compound, symmetry, system, method, remark, calculated band gap [eV], experiment
ScAlF6, No. 148, -, DD-r2SCANH, -, 13.87, -
Pt3AlO6, R3m, -, DFT-r2SCAN, -, 0.00, -
Ca4Cu3NiV4O16(OH)4, No. 2, -, DFT-HSE06, -, 3.31, -
YSb3Te7Se2, No. 20, -, DFT-HSE06, -, 1.08, -
Na2ZnSnSe4, No. 121, start: r²SCAN, GW (G0W0 from r2SCAN), -, 2.86, -
Sn2GeOsS4, P1, -, DFT-HSE06, -, 1.94, -
WAs2Te2, No. 156, -, r2SCAN+rVV10, -, 0.79, -
CaMn4O5, No. 2, -, r2SCAN+U, -, 2.35, -
Li5ErO4, No. 13, -, DFT-HSE06, 4f levels left out, 6.76, -
ordered Mg0.5Zn0.5S, No. 115, -, DFT-HSE06, -, 3.62, -
MoAsTe2, No. 164, -, HSE06 with spin-orbit coupling, -, 1.01, -
SiTe4, No. 81, -, DFT-HSE06, -, 0.41, -
ordered Mg0.5Cd0.5S, No. 160, -, r2SCANh, -, 3.02, -
Ba3SnS, No. 62, -, DFT-HSE06, -, 1.07, -
AgZnSe2, P-4m2, -, DFT-r2SCAN, -, 0.00, -
(ClF2)(PF6), No. 54, -, DFT-HSE06, -, 5.44, -
AgAl3Sb2Te2, No. 115, -, DD-r2SCANH with spin-orbit coupling, -, 1.65, -
ordered ZnSe0.2S0.8, No. 119, -, DFT-HSE06, -, 2.96, -
Ta2WMo3N2, No. 99, -, DFT-r2SCAN, -, 0.00, -
CsAuSiTe3, No. 198, -, DFT-HSE06, -, 1.77, -
ZnAlON, No. 33, -, r2SCANh, -, 3.29, -
Hf2O3, No. 115, -, DFT-r2SCAN, -, 0.00, -
Mg5Al6O14, No. 12, -, DFT-r2SCAN, -, 5.62, -
K2NiF6, No. 166, -, DFT-HSE06, -, 4.33, -
PtSn2S6, P-31m, -, HSE06+D3, -, 2.15, -
PtAs2, Pa-3, -, DFT-HSE06, -, 0.70, "band gap = 0.5 eV (ceramic, thermal gap, approximate, resistivity vs temperature)"
Mo3Te2Se4, C2/c, -, DFT-HSE06, -, 1.33, -
Ti2VSn, No. 131, -, DFT (LDA), -, 0.00, -
(As2)(S6)2(As4O6)2, R-3m, -, HSE06+D3, -, 2.87, -
AuSbTe3, No. 166, -, r2SCAN+D4, -, 0.00, -
HgS, No. 62, -, DFT-HSE06, -, 1.05, "HgS (cinnabar (alpha), P3121): band gap = 2.1 eV (direct)"
ilmenite-type ZnSnO3, R-3, -, DFT-HSE06, -, 3.40, "band gap = 3.7 eV (powder, optical absorption)"